Calculated properties

Q: What does MEAM (force field) give for orthorhombic Ni2FeMn [Pmmm, no. 47] (+2% (100) biaxial strain, out-of-plane dimension fixed)?
A: The E_strain is 10.97 meV atom⁻¹ and the average of the two in-plane principal stresses (tension taken as positive) is 7.197 GPa.

Task: estimate the DFT (PBE) result for wurtzite MgTe [P63mc] (-1.5% biaxial strain in the (10-10) plane).
Answer: harmonic mean of the directional hole effective masses 0.456 m₀, E_strain 2.521 meV atom⁻¹ and average of the two in-plane principal stresses (tension taken as positive) -0.772 GPa

Q: What does PET-OMat-S (machine-learned potential) give for monoclinic Zr8C3N5 [C2/m, no. 12] (C2/m atomic arrangement with 29% mixed pairs)?
A: The cell volume per atom is 12.5 Å3/atom.

Q: What does DFT (PBEsol) give for anatase-type ZrO2 [I41/amd] (-0.5% uniaxial strain along [001])?
A: The total (electronic + ionic) dielectric constant is 15.6.
Experiment gives ZrO2 (phase not stated) a static permittivity of 25 (gate dielectric).

Q: What does SevenNet-0 (machine-learned potential) give for tetragonal PbZrBa2O6 [P4/mmm, no. 123] (remark: without LO-TO splitting)?
A: The highest phonon wavenumber at q = 0 (without LO–TO splitting) is 677 cm-1.

Q: What does r2SCAN meta-GGA give for trigonal ordered Ga0.25Al0.75N [P3m1, no. 156] (under uniaxial strain of +0.8% in the [0001] direction)?
A: The cell volume per atom is 10.7 Å3/atom.

Q: What does r2SCAN+D3(BJ) give for orthorhombic H2TeO4 [P2_12_12_1, no. 19] (-2.25% (001) biaxial strain, out-of-plane dimension fixed)?
A: The me* is 0.54 m₀.

Task: estimate the DFT (PBE) result for rhombohedral TaTiCSi [R3m, no. 160] (pressurized to 6 GPa).
Answer: a-axis lattice constant 3.045 angstrom, unit-cell edge length c 19.78 angstrom, volumetric mass density 8.437 g/cm^3, average nearest-neighbor distance 2.269 angstrom, min. Si–1NN distance 2.723 angstrom and maximum first-shell bond length around silicon 3.045 angstrom

Q: What does GW (G₀W₀@LDA) give for Mo2SeTe3 [P3m1] (remark: doubtful)?
A: The calculated band gap is 0.90 eV.

Task: estimate the DFT (PBE) result for trigonal Cu3CdS2Se2 [P3m1, no. 156].
Answer: N(E) within ~0.2 eV of EF 0.751 states/eV per atom

Q: What does DFT (PBE) give for rhombohedral In4Ni3Pt [R3, no. 146]?
A: The E_form is -0.15 eV atom⁻¹.

Task: estimate the rVV10 result for monoclinic ordered W0.5Mo0.5O3 [P2_1/m, no. 11] ((001) in-plane biaxial strain of +2%).
Answer: me* 0.81 m₀

Task: estimate the CHGNet 0.3.0+D3(BJ) (machine-learned potential) result for tetragonal BaTiO3 [P4mm] (-1.5% biaxial strain in the (100) plane).
Answer: E_strain 3.998 meV atom⁻¹ and average of the two in-plane principal stresses (tension taken as positive) -3.265 GPa

Q: What does PET-OMat-S (machine-learned potential) give for rhombohedral MnPd2Co2 [R3m, no. 160]?
A: The Hill shear modulus is 54.15 GPa, the aggregate Young's modulus Y (VRH) is 144.4 GPa, the elastic stiffness c11 is 239.4 GPa, the elastic stiffness c12 is 94.05 GPa, the elastic stiffness c13 is 94.09 GPa and the elastic stiffness c33 is 259.2 GPa.

Task: estimate the DFT-LDA result for trigonal ordered Cd0.25Hg0.25Zn0.5S [P3m1, no. 156].
Answer: cell volume per atom 21.5 Å3/atom

Q: What does PBE0@PBE give for chalcopyrite SnBeAs2 (under uniaxial strain of -0.5% in the [110] direction)?
A: The calculated band gap is 1.78 eV.

Q: What does DFT (PBE) give for tetragonal ordered InAs0.5Sb0.5 [P-4m2, no. 115]?
A: The N(E) within ~0.2 eV of EF is 0.422 states/eV per atom.

Q: What does vdW-DF2 give for rhombohedral ordered GaP0.6As0.4 [R3m, no. 160] (under uniaxial strain of -1.5% in the [1-100] direction)?
A: The calculated smallest direct gap is 0.658 eV.
Experiment gives GaP0.6As0.4 (alloy, F-43m) a smallest direct gap of 2.16 eV (polycrystal, 1e+17 carriers per cm³, 300 K, electroreflectance).

Q: What does rev-vdW-DF2 give for hexagonal GeZnSSe [P-6m2, no. 187]?
A: The E_form is -0.38 eV atom⁻¹.

Q: What does DFT-LDA give for monoclinic ordered Ga2S1.5Te1.5 [C2/m, no. 12] (lattice fixed to that of As4S3Te3)?
A: The N(E) within ~0.2 eV of EF is 0.257 states/eV per atom.

Task: estimate the DFT (PBE) result for InScO3 [P63/mmc].
Answer: calculated band gap 2.61 eV

Q: What does DFT (PBE) give for Tc [Fm-3m]?
A: The cell volume per atom is 14.5 Å3/atom.
Experimentally, Tc (P63/mmc) has a volume of 14.30 Å³/atom (diffraction).

Task: estimate the DFT (PBE) result for CoRh [P4/mmm] (at 12 GPa).
Answer: net spin moment 0.92 μ_B/atom

Task: estimate the DFT (PBE) result for tetragonal AlTiC2 [P4/mmm, no. 123].
Answer: N(E) within ~0.2 eV of EF 0.531 states/eV per atom, average Fermi velocity 4.228 10⁵ m/s, Hill shear modulus 109.7 GPa, aggregate Young's modulus Y (VRH) 281.1 GPa, elastic stiffness c11 376.7 GPa and elastic stiffness c12 153.0 GPa

Task: estimate the DFT (PBEsol) result for monoclinic Pt3Se4Te2 [C2/m, no. 12] (pressurized to 1 GPa).
Answer: calculated band gap 0.00 eV

Q: What does DFT (PBEsol) give for cuprite (Cu2O)?
A: The lowest Γ-point phonon frequency excluding acoustic modes (imaginary reported as negative) is 66.21 cm-1.

Task: estimate the DFT (PBE) result for rhombohedral ordered SnS0.5Se0.5 [R-3m, no. 166].
Answer: cell volume per atom 26.2 Å3/atom

Task: estimate the r2SCAN meta-GGA result for CaCl2-type PtO2 (+2.4% (001) biaxial strain, out-of-plane dimension fixed).
Answer: E_strain 17.54 meV atom⁻¹ and average of the two in-plane principal stresses (tension taken as positive) 10.74 GPa

Q: What does B3LYP give for tetragonal SnTiBa2O6 [P4/mmm, no. 123]?
A: The calculated smallest direct gap is 4.679 eV.

Task: estimate the r2SCAN+rVV10 result for rhombohedral Hf2FeCuO6 [R3, no. 146].
Answer: largest atomic spin magnetic moment 4.069 μ_B

Task: estimate the DFT (PBE) result for Ni2Cu3Al3 [P4mm] (at 15 GPa).
Answer: N(E) within ~0.2 eV of EF 0.367 states/eV per atom

Task: estimate the AM05 result for cubic BiAuLi2 [F-43m, no. 216].
Answer: cell volume per atom 19.1 Å3/atom
In the lab, it shows a volume of 18.38 Å³/atom (diffraction).